First-principles data

In3P2As(11-20) in P3m1, 6.2 Å film by PBEsol (remark: doubtful: it includes the strain energy of another functional's geometry) => E_surf 0.68 J/m^2
TaZrLi in P6_3/mmc by PBE => formation energy 0.34 eV atom⁻¹
3R-ZrCl2 in R3m, sheet, 1 layer by PBE+D3(BJ) => average nearest-neighbour interatomic distance 2.594 Å, thickness t measured between outermost atomic centres 3.436 Å, lattice parameter a 3.368 Å
ordered AlSb0.75P0.25 in P-43m, neutral Sb self-interstitial, 32-atom cell by LAK (remark: doubtful) => total magnetic moment per cell 1.007 μB
In3PAs2(11-20) in P3m1, 4.3 Å film by PBE => E_surf 0.39 J/m^2
AuK5AsP in P6_3mc by HSE06+D3(BJ) (remark: doubtful: it includes the strain energy of another functional's geometry) => mixing energy relative to K5AuAs2 and K5AuP2 in the P63/mmc structure -0.291 meV per atom
InTe(010) in C2/m, 4.5 Å film by HSEsol => theoretical band-gap energy 1.26 eV; vs experiment: bulk InTe (tetragonal TlSe-type, I4/mcm): band gap = 0.4 eV (77 K, scanning tunnelling spectroscopy)
ilmenite-type TaLiO3 in R-3, neutral Ta self-interstitial, 40-atom cell by PBEsol => total magnetic moment per cell 1 μB, largest local magnetic moment (spin contribution) 0.146 μB
ordered Sc0.4In0.2Al0.4N in R3m, Zn atom occupying an In lattice site, 1 in 4 by PBEsol => ΔE_sub 0.56 eV
ZrHf2S6 in C2/m by PBE+D3(BJ) (remark: doubtful) => electron effective mass m* 0.58 mₑ
SnVSe4 in P2/m, nanosheet, 1 layer by PBE+D3(BJ) => average nearest-neighbour interatomic distance 2.548 Å, thickness t measured between outermost atomic centres 3.162 Å, lattice parameter a 3.504 Å, lattice parameter b 6.582 Å
Ni3CoGe2Si2 in Pm by LAK (remark: doubtful: it includes the strain energy of another functional's geometry) => formation energy -0.18 eV atom⁻¹
vacancy-ordered double perovskite PdCs2I6, neutral vacancy on the Pd sublattice, 36-atom cell by PBE => largest local magnetic moment (spin contribution) 0.000 μB
NbTiO4(100) in Cmmm, 6.6 Å film by r²SCAN => WF 4.66 eV
Sc2O2S in P6_3/mmc, neutral S self-interstitial, 30-atom cell, from the pure elements by MACE-MPA-0 (machine-learned potential) => formation energy 3.16 eV
TiSi in Cmmm, neutral vacancy on the Si sublattice, 32-atom cell, Ti-rich by r²SCAN => formation energy 0.88 eV